Calculated properties

crystal  symmetry  experimental value  theory  ΔHf [eV/atom]
monoclinic HfTiO4  C2/m, no. 12  HfTiO4 (orthorhombic alpha-PbO2 type, disordered, Pbcn): formation enthalpy -2034 kJ/mol (powder, 298 K, oxide-melt solution calorimetry with tabulated oxide enthalpies)  MACE-MPA-0+D3(BJ) (machine-learned potential)  -3.47